crystal, symmetry, case, functional, remark, atomic volume [Å3/atom], experiment
Au2In3Sb, R3m, +2% biaxial strain in the (0001) plane, GGA-PBEsol, -, 24.3, -
HfZrCN, "P1, #1", -, MACE-MPA-0 (machine-learned potential), -, 12.4, -
NiRhAl₂, "P4/mmm, #123", at p = 12 GPa, GGA-PBEsol, -, 11.8, -
Hg₇S₆Se, "Imm2, #44", -, PET-OMat-S (machine-learned potential), -, 27.5, -
ZrFe₆Si₆, "Cmmm, #65", +2.25% uniaxial deformation along [11̄00], GGA-PBE, doubtful, 12.6, -
WO₃, "Pm3̄m, #221", -2% uniaxial deformation along [110], GGA-PBE, -, 13.7, unstrained WO3 (P21/c): volume 13.22 Å³/atom (diffraction)
Be2YN2Cl, P-6m2, -, PET-MAD-S 1.6+D3(BJ) (machine-learned potential), -, 11.6, -
TaNbI₈, "P422, #89", -, GGA-PBEsol, -, 43.9, -
Hg₂TeS, "P4/mmm, #123", -, r²SCAN, -, 25.0, -
Ga₄Al₃Sb₇, "R3m, #160", -, GGA-PBEsol, -, 28.8, -
antiperovskite MgCo₃C, -, -, GGA-PBE, -, 10.7, -
Al₂O₃, "R3m, #160", +0.8% uniaxial deformation along [0001], GGA-PBE, -, 9.4, unstrained Al2O3 (R-3c): volume 8.47 Å³/atom (diffraction)
zinc-blende BeS, -, +1.5% uniaxial deformation along [001], r²SCAN, -, 14.6, -
InAlN₂, "P3m1, #156", -, GGA-PBE, -, 13.3, -
Nb₂AuCuSi₄, "P4̄m2, #115", -, GGA-PBEsol, -, 14.6, -
GeSi₄C₅, "R3m, #160", -, PET-OMat-S (machine-learned potential), -, 10.8, -
Fe₃CoPd₃Ni₅, "Pmm2, #25", -, optB86b-vdW, -, 12.0, -
WC-type NbN, P-6m2, -3.6% biaxial strain in the (10-10) plane, revTPSS, -, 10.3, unstrained NbN (P-6m2): volume 10.44 Å³/atom (diffraction)
NbMo, "Pm3̄m, #221", -, GGA-PBEsol, -, 16.3, -
K₂ClBr, "R3̄m, #166", -, GGA-PBE, -, 34.6, -
In₆Se₇, "P2₁/m, #11", at p = 6 GPa, PET-OMat-S (machine-learned potential), -, 23.8, In6Se7 (P21) at ambient pressure: volume 25.55 Å³/atom (diffraction)
LiAlSn2As4, I-4, at 3 GPa, GGA-PBE, -, 24.9, -
Ge₃SiO₈, "Immm, #71", -3.6% uniaxial deformation along [100], DFT-LDA, -, 8.7, -
Mg₂CdZn₂O₅, "R3m, #160", "R3m-ordered, unlike-pair fraction 20%", GGA-PBE, -, 13.2, -
SrPbTi₂S₆, "P4/mmm, #123", at p = 3 GPa, GGA-PBEsol, -, 20.2, -
Ca₂ZrSnO₆, "P4/mmm, #123", -, SevenNet-0 (machine-learned potential), -, 14.0, -
Si₅GeN₈, "Cc, #9", -, GGA-PBEsol, -, 10.9, -
ZrTaNb4N6, P3m1, -, GGA-PBEsol, -, 10.6, -
CsSrCl₃, "Cmcm, #63", ε_biax = -0.75% in the (100) plane, GGA-PBEsol, -, 32.7, -
GaZnInO4, R3m, -, PET-MAD-S 1.6 (machine-learned potential), -, 11.6, -
InB₃N₂As₂, "R3m, #160", at p = 4 GPa, GGA-PBEsol, -, 12.0, -
RbHg₃CoF₉, "P6̄c2, #188", -, PBE+U, -, 19.9, -